First-principles data

TiAl3-type Pd3Ta
functional: B3LYP
E_f: -0.54 eV/atom
experiment: formation enthalpy = -144.4 kJ/mol, or -0.3742 eV/atom (direct synthesis calorimetry at 1473 K)

Pb2Nb2O15Se4 [C2/c]
functional: LAK
E_f: -1.66 eV/atom

Mn2CaO4 [Pbcm]
functional: rev-vdW-DF2
E_f: -2.29 eV/atom

cubic perovskite IrBaO3
functional: r2SCAN+rVV10, corrected for spin-orbit coupling
E_f: -1.82 eV/atom

sphalerite-type CuF
functional: BLYP
E_f: -0.98 eV/atom

NaCl-type LuN
functional: rev-vdW-DF2
E_f: -1.97 eV/atom
experiment: formation enthalpy = -72.2 kcal/mol (NaCl type)

ThOTe [P4/nmm]
functional: optB86b-vdW
E_f: -2.75 eV/atom

TiOBr [Pmmn]
functional: revPBE+D3
E_f: -2.04 eV/atom

B32 AlLi
functional: vdW-DF-cx
E_f: -0.17 eV/atom
experiment: formation enthalpy = -48.1 kJ/mol (298 K)

KEuGeS4 [P21]
functional: HSE06+D3
E_f: -1.29 eV/atom

Bi4Pb7Se13 [C2/m]
functional: BLYP
remark: it relaxed far from the starting structure
E_f: -0.49 eV/atom

rock-salt RbI [Fm-3m]
functional: RPBE
E_f: -1.53 eV/atom
experiment: formation enthalpy = -328 kJ/mol (298 K)

IrSb3 [Im-3]
functional: r2SCAN-L
E_f: -0.34 eV/atom
experiment: formation enthalpy = -182 kJ/mol (powder, high-temperature direct synthesis calorimetry)

mixed-valence perovskite AuCsCl3
functional: vdW-DF2
E_f: -1.31 eV/atom

AlHfAu2 [Fm-3m]
functional: DFT-PBE
E_f: -0.50 eV/atom

Cd2EuP2 [P-3m1]
functional: HSE06+D3
E_f: -0.74 eV/atom